Ca2Cd3ZnO6 [C2] / MACE-MPA-0 (machine-learned potential) / incompressibility 73 GPa
Pt3Te2 [R32] / hybrid DFT (HSE06) / incompressibility 117 GPa
Ca3AlO (calcium aluminum oxide) [Pm-3m, cubic] / DFT-PBEsol / incompressibility 54 GPa
BiInSe3 (bismuth indium selenide) [P21/m, monoclinic] / PET-OMat-S (machine-learned potential) / incompressibility 30 GPa
θ-CuAl2 [I4/mcm, tetragonal] / PET-OMAD-S (machine-learned potential) / incompressibility 101 GPa [experimental value: bulk modulus = 117 GPa (powder, equation of state fit)]
GdOH [P4/nmm, tetragonal] / SevenNet-0 (machine-learned potential) / incompressibility 135 GPa
FeB-type hafnium monosilicide / DFT (r2SCAN) / incompressibility 162 GPa
Ga2AlLa3Sr3Si3 [C2, monoclinic] / PET-OMat-S (machine-learned potential) / incompressibility 46 GPa
Ge2P2Te5 [P-3m1, trigonal] / DFT (LDA) / incompressibility 48 GPa
Al6PAs4Sb [P3m1, trigonal] / DFT-PBEsol / incompressibility 70 GPa
Hg3MgSeTe3 [R3m, rhombohedral] / PET-MAD-S 1.6 (machine-learned potential) / incompressibility 41 GPa
Ta2WCo intermetallic [Fm-3m, cubic] / SevenNet-0 (machine-learned potential) / incompressibility 243 GPa
Pt3Tl intermetallic [Pm-3m, cubic] / optPBE-vdW / incompressibility 171 GPa
Na2RbOCl [P4/mbm, tetragonal] / DFT-PBEsol / incompressibility 21 GPa
FrRb3Br4 (francium rubidium bromide) [Cmmm, orthorhombic] / PET-MAD-S 1.6 (machine-learned potential) / incompressibility 11 GPa
ScPtPdIn intermetallic [F-43m, cubic] / DFT-PBEsol / incompressibility 150 GPa
Zn3PbTeS3 [Pm, monoclinic] / DFT-PBEsol / incompressibility 52 GPa
TaWNi [Ima2] / HISS / incompressibility 290 GPa
NbCu3SeTe3 [R3m, rhombohedral] / DFT-PBEsol / incompressibility 38 GPa
Ca2RhAl3 [R-3m] / DFT-PBEsol / incompressibility 80 GPa
SrMgGa3 [I-4m2] / hybrid DFT (HSE06) / incompressibility 49 GPa
LaIr3Pt2 intermetallic [P6/mmm, hexagonal] / hybrid DFT (HSE06) / incompressibility 230 GPa
Zn3MgGe4O12 [C2, monoclinic] / DFT-PBEsol / incompressibility 104 GPa
NbPt2 intermetallic [I4/mmm, tetragonal] / PET-MAD-S 1.6 (machine-learned potential) / incompressibility 212 GPa